Computed values

- cubic Pd3Mn4CaO12 in Im-3, cubic: GGA-PBE formation enthalpy -1.38 eV per atom
- trigonal VNiCl6 in P312, trigonal: r2SCAN+U site magnetic moment (max.) 1.66 Bohr magnetons, saturation magnetization 0.00 T, energy by which FM order is favored over the best competing order -8 meV per magnetic atom
- hexagonal FeCs3S3 in P-62m, hexagonal: r²SCAN site magnetic moment (max.) 3.52 Bohr magnetons, saturation magnetization 0.00 T, energy by which FM order is favored over the best competing order -6 meV per magnetic atom
- ScVO3 in Pnma: r2SCAN+rVV10 average volume per atom 10.2 A^3/atom
- cubic CoMnSb in P-43m, cubic: r²SCAN net magnetization 1.64 μB per atom; vs lab value: CoMnSb (Fm-3m): saturation moment per atom 1.333 μB (magnetization)
- GeF4 in I41/amd: r2SCAN+rVV10 net magnetization 0.00 μB per atom
- AgNiCl4 in P-1: r2SCAN+rVV10 formation enthalpy -0.82 eV per atom
- tetragonal ReRuO4 in I41md, tetragonal: r²SCAN average volume per atom 10.7 A^3/atom